In the lab, CoAl2O4 (Fd-3m) shows a band gap of 3.9 eV (powder, nanostructure, diffuse reflectance).
Task: estimate the hybrid DFT (HSE06) result for CoAl$_2$O$_4$ spinel (on the lattice of CoNi2O4).
Answer: calculated band gap 4.84 eV

Q: What does hybrid DFT (HSE06) give for Ag1 Cl6 Cs2 Sb1 (P4/mmm) (P4/mmm order with 33% unlike pairs) (remark: doubtful: the run may have ended in a false, metastable or unconverged electronic or spin state)?
A: The calculated band gap is 0.22 eV.